DFT results

Within GFN1-xTB (tight binding), 3C-SiC [No. 216] (biaxial ε∥ = -1.5%, (111) plane) is found to have a calculated VBM–CBM gap of 1.86 eV. In experiments on unstrained SiC (3C, F-43m), the band gap is 2.42 eV (indirect, cryogenic temperature).

ordered SnS1.25Se0.75 [No. 160] (+1.6% (0001) biaxial strain, out-of-plane dimension fixed) was studied in DFT-LDA, where its calculated VBM–CBM gap equals 0.50 eV. Experiment gives unstrained SnS1.25Se0.75 (alloy, P-3m1) an optical gap of 1.71 eV (300 K, piezoreflectance).

Within DFT (PBE), SnZr2Te6 [P-3m1] (on the lattice of SnPt2Te6) is found to have a calculated VBM–CBM gap of 0.00 eV.

B2NP [P3m1] (+1% uniaxial strain along [1-100]) was studied in B3PW91, where its calculated VBM–CBM gap equals 1.62 eV.

Within GW (G0W0 from PBE), Ni2In-type Rb2S [P63/mmc] is found to have a calculated VBM–CBM gap of 3.78 eV.

GeTiO3 [Amm2] was studied in DFT (PBEsol), where its calculated VBM–CBM gap equals 2.05 eV.

ordered Ga0.75Al0.25P [No. 8] was studied in HSE06@PBE, where its calculated VBM–CBM gap equals 2.14 eV.

Within PBE0@PBE, cubic perovskite YAlO3 (at a pressure of 7.5 GPa) is found to have a calculated VBM–CBM gap of 5.45 eV.

Within DFT (PBEsol), high quartz (SiO2) is found to have a calculated VBM–CBM gap of 5.73 eV. In the lab, SiO2 (quartz, P3121) shows a band gap of 9.0 eV (approximate).

SnZnO2 [No. 166] was studied in GW (G0W0 from PBE), where its calculated VBM–CBM gap equals 0.34 eV.

YGa3N4 [No. 6] (with the lattice vectors of InGa3N4) was studied in RPBE, where its calculated VBM–CBM gap equals 1.37 eV.

Within WC, Pd3AgCu2Sn2 [No. 6] (biaxial ε∥ = -0.8%, (001) plane) is found to have a calculated VBM–CBM gap of 0.00 eV.

ordered Hf0.25Zr0.75O2 [No. 1] (-3% [001] uniaxial strain) was studied in HSE06@PBE, where its calculated VBM–CBM gap equals 5.68 eV.

3R-MoS2 (+1.5% (0001) biaxial strain, out-of-plane dimension fixed) was studied in rev-vdW-DF2, where its calculated VBM–CBM gap equals 0.73 eV.

Within GW (G0W0 from PBE), AlB3N3P [Imm2] (at 6 GPa) is found to have a calculated VBM–CBM gap of 1.80 eV.

Within HSE03, InGaAl2As2Sb2 [No. 6] (biaxial ε∥ = +1.2%, (001) plane) is found to have a calculated VBM–CBM gap of 0.00 eV.